formula & symmetry & system & expt. & method & remark & V/N [A^3/atom] \\
\hline
Nb$_2$Ta$_2$SiC$_2$ & R3m, No. 160 & - & - & PET-OMat-S (machine-learned potential) & - & 14.2 \\
hafnium silicate (HfSiO$_4$) & I4$_1$/amd, No. 141 & under uniaxial strain of +1% in the [001] direction & unstrained HfSiO4 (I41/amd): volume = 10.73 Å³/atom (diffraction) & GAM & - & 11.0 \\
Al$_3$W$_2$C$_5$ & R$\bar{3}$m, No. 166 & - & - & DFT-PBEsol & - & 9.9 \\
Sc$_2$MgGe$_2$ & P4/mbm, No. 127 & - & - & DFT (r2SCAN) & - & 19.3 \\
BeSe & P63/mmc & at 6 GPa & - & PET-OMat-S+D3(BJ) (machine-learned potential) & - & 13.5 \\
Al$_4$Cu$_2$WNb & C222, No. 21 & ordered variant in C222 & - & DFT-PBEsol & - & 14.4 \\
C$_{12}$H$_{12}$S$_4$ & P2$_1$/c, No. 14 & - & volume = 10.66 Å³/atom (296 K, diffraction) & PET-MAD-S 1.6+D3(BJ) (machine-learned potential) & - & 10.1 \\
GeSeTe & Immm, No. 71 & - & - & r²SCAN+D3(BJ)-ATM & - & 30.3 \\
Pb$_2$SrTe$_3$ & P$\bar{3}$m1, No. 164 & - & - & SCAN+rVV10 & - & 35.2 \\
Bi$_3$SbSeTe$_5$ & R3m, No. 160 & - & - & HSE06+D3 & - & 32.9 \\
C$_3$H$_9$ClSn & P2$_1$/m, No. 11 & - & - & rVV10 & - & 11.4 \\
C$_{52}$H$_{46}$Se$_4$ & P$\bar{1}$, No. 2 & - & - & rVV10 & - & 11.1 \\
C$_6$H$_3$Cl$_3$ & C2/c, No. 15 & - & - & r²SCAN+D3(BJ) & - & 14.5 \\
InPtRuMg & P4/mmm, No. 123 & - & - & SevenNet-0 (machine-learned potential) & doubtful: it relaxed to a cell whose proportions differ from the given one's by over 8% & 16.7 \\
BiCa$_4$Se$_2$Cl & I4/mmm, No. 139 & - & - & DFT (r2SCAN) & - & 28.2 \\
CuPdZr$_2$ & P4/mmm, No. 123 & - & - & BEEF-vdW & - & 18.4 \\